| formula | symmetry | measured | functional | volume [A^3/atom] |
|---|---|---|---|---|
| RbInS₂ | I4/mcm | RbInS2 (C2/c): volume = 29.33 Å³/atom (diffraction) | r2SCAN+rVV10 | 26.8 |
| Li₂MgCl₄ | Cmmm | - | r²SCAN | 19.5 |